DFT results

Within BEEF-vdW, CaReO3 in R-3c is found to have a magnetic moment of 0.00 μB/atom.

Hf₂VO₅ in #63 was studied in DFT (PBE), where its magnetic moment equals 0.00 μB/atom.

KFeO₂ in #46 was studied in BEEF-vdW, where its magnetic moment equals 0.00 μB/atom.

InZrF₇ in #4 was studied in DFT (PBE), where its magnetic moment equals 0.00 μB/atom.

HoInS₃ in #155 was studied in r2SCAN+rVV10 (remark: 4f moments left out), where its magnetic moment equals 0.00 μB/atom.

inverse spinel CuFe₂O₄ in #74 was studied in r2SCAN+rVV10, where its magnetic moment equals 1.57 μB/atom. As measured, CuFe2O4 (inverse spinel) has a saturation moment per atom of 0.186 μB (0 K).

Within r2SCAN+rVV10, Cs₄Au₂O in #51 is found to have a magnetic moment of 0.00 μB/atom.

KVO₃ in #63 was studied in DFT (r2SCAN), where its magnetic moment equals 0.00 μB/atom.

Within DFT (PBE), BaPt₂Be₂ in #139 is found to have a magnetic moment of 0.00 μB/atom.

MgNi4O8 in R-3m was studied in r2SCAN+U, where its magnetic moment equals 0.00 μB/atom.

RbCaSb in #129 was studied in r2SCAN+rVV10, where its magnetic moment equals 0.00 μB/atom.

Mn₃As₂ in #164 was studied in r2SCAN+U, where its magnetic moment equals 0.00 μB/atom. In the lab, Mn3As2 (C2/m) shows a saturation moment per atom of 0.1938 μB (magnetometry).

Within DFT (PBE), Ru2NbAl in Fm-3m is found to have a magnetic moment of 0.00 μB/atom.

Within r2SCAN+rVV10, K₂Ni₄GeP₃ in #6 is found to have a magnetic moment of 0.00 μB/atom.

Within DFT (r2SCAN), NaLa₂PS₂ in #164 is found to have a magnetic moment of 0.00 μB/atom.

Within DFT (PBE), rhombohedral LaWN₃ is found to have a magnetic moment of 0.00 μB/atom.

TlCu2VO4 in P42/nmc was studied in DFT (r2SCAN), where its magnetic moment equals 0.00 μB/atom.

Within DFT (r2SCAN), Tl₂Np₂O₇ in #12 is found to have a magnetic moment of 0.00 μB/atom.

Within DFT (PBE), MoS₂ in #157 is found to have a magnetic moment of 0.00 μB/atom.

Rb₂MnBr₅ in #123 was studied in r2SCAN+U, where its magnetic moment equals 0.25 μB/atom.

V₆OsZn in #200 was studied in DFT (r2SCAN), where its magnetic moment equals 0.00 μB/atom.

CsCu2Sc3Te6 in C2/m was studied in r2SCAN+rVV10, where its magnetic moment equals 0.00 μB/atom.

Ca2Mn3Sb2O12 in R3 was studied in DFT (r2SCAN) (remark: the magnetic order is undecided), where its magnetic moment equals 0.00 μB/atom.

PbEuCl₄ in #123 was studied in DFT (r2SCAN), where its magnetic moment equals 1.17 μB/atom.